| Formula | Space group | Case | experiment | Method | Remark | Calculated band gap [eV] |
|---|---|---|---|---|---|---|
| Ti3GeN | Cmcm | - | - | hybrid DFT (HSE06) | - | 0.00 |
| Ge1 Li1 Lu1 Pd1 | #216 | - | - | DFT-PBEsol | - | 0.47 |
| C3 Ta2 Ti2 | #12 | - | - | MVS | - | 0.00 |
| Ba2Mg4Au2ZnCd | P4mm | 1 + 1 superlattice | - | DFT-PBEsol | - | 0.00 |
| wolframite-type ScNbO4 | - | - | band gap 4.8 eV (monoclinic wolframite-type, powder, UV-vis diffuse reflectance) | HLE17 | - | 3.58 |
| P1 Sb2 Y3 | #139 | - | - | MN12-SX | - | 0.00 |
| A15 Mo3Si | - | - | band gap 0 eV (a metal, no gap) | DFT (LDA) | - | 0.00 |
| Ag1 Al1 S2 | #156 | - | Ag1 Al1 S2 (I-42d): band gap 3.13 eV (single crystal, room-temperature gap) | DFT (r2SCAN) | - | 2.32 |
| Co3 Fe3 Pd2 Pt2 | #25 | superlattice with a 1 + 1 repeat | - | HSE12 | - | 0.00 |
| CsRbBr2Cl4 | P-3m1 | 3 + 3 superlattice | - | DFT (r2SCAN) | - | 2.63 |
| Sr3CaCuAgSb2 | Pm | 2 + 2 superlattice | - | Hartree-Fock | - | 3.64 |
| Ta2SnMoS6Se2 | Pm | 1 + 1 superlattice | - | r2SCAN+rVV10 | - | 0.00 |
| Rb2InGaAs2H2 | P3m1 | 3 + 3 superlattice | - | hybrid DFT (HSE06) | - | 0.96 |
| Si1 Ti3 | #59 | - | - | DFT-PBEsol | - | 0.00 |
| ordered CdSi0.5Ge0.5N2 | #17 | superlattice with a 2 + 2 repeat | - | DFT-PBEsol | - | 1.33 |
| MgZnC | P4/nmm | 1 + 1 superlattice | - | B3LYP | - | 2.07 |
| O2 Pb1 Sn1 | #57 | superlattice with a 2 + 2 repeat | - | GW (G0W0 from r2SCAN) | - | 2.03 |
| Hf1 Se4 V1 | #164 | superlattice with a 1 + 1 repeat | - | r2SCAN+D3(BJ) | - | 0.00 |
| Ti4AlGaO2 | P-6m2 | 1 + 1 superlattice | - | PBEsol+DMFT | - | 0.00 |
| Ga2 In1 P2 Sb1 | #44 | - | - | DFT-PBEsol | - | 0.00 |
| Co4 Ga1 Ge2 Li1 | #123 | superlattice with a 1 + 1 repeat | - | HSE03 | - | 0.00 |
| Fe3CuBi2Sb2Te4 | Pm | 1 + 1 superlattice | - | HISS | not the ground state | 0.00 |
| Cl1 Cr1 S1 | - | freestanding sheet, two monolayers stacked with a 180° twist, chlorine above chlorine | - | hybrid DFT (HSE06) | - | 2.38 |
| ordered Ga0.5Al0.5P0.75Sb0.25 | #156 | - | - | hybrid DFT (HSE06) | - | 0.52 |
| Sc2SeSF2 | P21/m | 4 + 4 superlattice | - | hybrid DFT (HSE06) | - | 1.25 |
| Mo2 Pt1 Ru1 Si2 | #14 | superlattice with a 2 + 2 repeat | - | hybrid DFT (HSE06) | - | 0.00 |
| SrAuP | I-4m2 | - | - | DFT-PBEsol | - | 0.00 |
| Ni2 Sn1 Te2 | - | freestanding sheet | - | HSE06+D3(BJ) | - | 0.00 |
| Mn1 Se1 Te1 | - | freestanding sheet, two monolayers in the same orientation, selenium above selenium | - | DFT (LDA) | - | 0.00 |
| TiCoGe | Pnma | - | - | HSEsol | - | 0.00 |
| Mg1 O1 Sc2 | #166 | - | - | hybrid DFT (HSE06) | - | 0.00 |
| N1 Ni8 | #225 | - | - | HSE12s | - | 0.00 |